DFT results

## CuZn (R-3m)
r²SCAN results
atomic volume: 12.5 Å3/atom
expt.: CuZn (Pm-3m): volume 12.77 Å³/atom (diffraction)

## CoTa3S6 (P6322)
PET-OMat-S (machine-learned potential) results
atomic volume: 16.9 Å3/atom

## Cd2TeSe (P-4m2)
PBE+D3(BJ) results
atomic volume: 32.0 Å3/atom

## ScIn2Ga3Al6P12 (P1)
GFN1-xTB (tight binding) results
atomic volume: 22.2 Å3/atom